{"formula": "LaVB2", "sg": "No. 62", "xc": "GGA-PBE", "volume [Å³/atom]": 15.7}
{"formula": "LaNbO4", "sg": "I41/a", "observed": "LaNbO4 (C2/c): volume 13.95 Å³/atom (diffraction)", "xc": "GGA-PBE", "volume [Å³/atom]": 14.4}
{"formula": "NbMoSe3Te", "sg": "P3m1", "case": "+1.6% biaxial strain in the (0001) plane", "xc": "PBE+D3(BJ)", "computed band gap [eV]": 0.00}
{"formula": "PdCo2Ni", "sg": "No. 25", "xc": "GGA-PBE", "density of states within about 0.2 eV of the Fermi level [states/eV per atom]": 1.041, "mean Fermi velocity [10⁵ m/s]": 2.739, "spin polarisation near the Fermi level [%]": -72.12, "largest spin moment on one atom [μB]": 1.871}
{"formula": "HgIn", "sg": "No. 166", "case": "(0001) plane strained biaxially by -2.25%, remaining dimensions unchanged", "xc": "GGA-PBEsol", "density of states within about 0.2 eV of the Fermi level [states/eV per atom]": 0.426, "mean Fermi velocity [10⁵ m/s]": 12.36}
{"formula": "CsCoSiO4", "sg": "No. 33", "xc": "PBE+U", "magnetic moment [μB/atom]": 0.00}
{"formula": "In2Ga2P3Sb", "sg": "No. 38", "case": "-2.4% [100] uniaxial strain, lateral dimensions fixed", "xc": "GGA-PBE", "mean distance to the nearest neighbour [Å]": 2.474, "shortest distance from P to its first shell of neighbours [Å]": 2.398, "longest distance from P to its first shell of neighbours [Å]": 2.582}
{"formula": "In3Ga3P4Sb2", "sg": "Cm", "xc": "PET-MAD-S 1.6+D3(BJ) (machine-learned potential)", "remark": "without LO-TO splitting", "highest zone-center phonon [cm-1]": 353}
{"formula": "ordered W0.5Mo0.5Si2", "sg": "No. 12", "case": "(001) plane strained biaxially by -4.5%", "xc": "PET-MAD-S 1.6 (machine-learned potential)", "volume [Å³/atom]": 12.4}
{"formula": "bayerite H3AlO3", "case": "(100) plane strained biaxially by -3%", "xc": "PBE+D3", "hole mass (harmonic mean over directions) [m_e]": 1.329}
{"formula": "Cd4HgTe5", "sg": "I-4", "xc": "MACE-MPA-0 (machine-learned potential)", "bulk modulus [GPa]": 34}
{"formula": "TiVAs4", "sg": "No. 58", "xc": "GGA-PBE", "volume [Å³/atom]": 16.8}
{"formula": "BaCaTi2O6", "sg": "Pmm2", "xc": "SevenNet-0 (machine-learned potential)", "formation energy [eV/atom]": -3.12}
{"formula": "Os", "sg": "P63/mmc", "case": "at 7.5 GPa", "observed": "Os (P63/mmc) at ambient pressure: volume 13.98 Å³/atom (diffraction)", "xc": "PET-MAD-S 1.6 (machine-learned potential)", "volume [Å³/atom]": 13.8}
{"formula": "MgCd3Zn2S6", "sg": "No. 156", "xc": "r²SCAN", "electron effective mass [m_e]": 0.19}
{"formula": "ZrSi3O8", "sg": "No. 21", "xc": "rSCAN", "remark": "doubtful: it includes the strain energy of another functional's geometry", "formation energy [eV/atom]": -2.83}
{"formula": "SnSi5C6", "sg": "No. 5", "case": "(100) plane strained biaxially by +2.4%", "xc": "HSE06@PBE", "computed band gap [eV]": 2.27}
{"formula": "CdHgSe2", "sg": "R3m", "case": "-2% biaxial strain in the (0001) plane", "xc": "HSEsol", "computed band gap [eV]": 0.41}
{"formula": "La2SSe2", "sg": "No. 187", "case": "(10-10) plane strained biaxially by -1.2%", "xc": "PET-MAD-S 1.6+D3(BJ) (machine-learned potential)", "volume [Å³/atom]": 33.9}
{"formula": "BePbF4", "sg": "No. 62", "case": "at 0.5 GPa", "xc": "LDA", "computed band gap [eV]": 5.02}
{"formula": "cubic perovskite CsCdF3", "sg": "No. 221", "xc": "LDA", "remark": "without LO-TO splitting", "highest zone-center phonon [cm-1]": 413}
{"formula": "TaS2", "case": "sheet", "xc": "LDA", "work function [eV]": 6.19}
{"formula": "Sn2CO2", "sg": "No. 119", "xc": "revPBE+D3(BJ)", "volume [Å³/atom]": 14.6}
{"formula": "Hg3SSeTe", "sg": "No. 156", "xc": "SevenNet-0 (machine-learned potential)", "bulk modulus [GPa]": 39}
{"formula": "FePdNi2", "sg": "R3m", "case": "-2% uniaxial strain along [0001]", "xc": "r²SCAN", "density of states within about 0.2 eV of the Fermi level [states/eV per atom]": 1.002, "mean Fermi velocity [10⁵ m/s]": 3.144, "spin polarisation near the Fermi level [%]": -72.20, "largest spin moment on one atom [μB]": 3.045, "energy relative to the unstrained cell [meV/atom]": 4.549, "uniaxial stress, positive in tension [GPa]": -5.625}
{"formula": "Li5SbO5", "sg": "No. 12", "case": "+1.5% [001] uniaxial strain", "xc": "HSE06@PBE", "computed band gap [eV]": 4.76}
{"formula": "TiWRu2", "sg": "P4/mmm", "xc": "GGA-PBEsol", "density of states within about 0.2 eV of the Fermi level [states/eV per atom]": 0.737, "mean Fermi velocity [10⁵ m/s]": 4.369}
{"formula": "Sr2BiNbO6", "sg": "No. 123", "xc": "GGA-PBEsol", "density of states within about 0.2 eV of the Fermi level [states/eV per atom]": 0.123}
{"formula": "BaCaMg4As4", "sg": "No. 10", "xc": "HSE06", "computed band gap [eV]": 1.75}
{"formula": "SnTiS4", "sg": "P3m1", "xc": "PET-MAD-S 1.6+D3(BJ) (machine-learned potential)", "bulk modulus [GPa]": 41}
{"formula": "FeNi5O8", "sg": "No. 166", "xc": "PBE+U", "formation energy [eV/atom]": -1.16}
{"formula": "Ge2VSbTe5", "sg": "P3m1", "case": "-2.25% biaxial strain in the (0001) plane", "xc": "rev-vdW-DF2", "magnetic moment [μB/atom]": 0.23}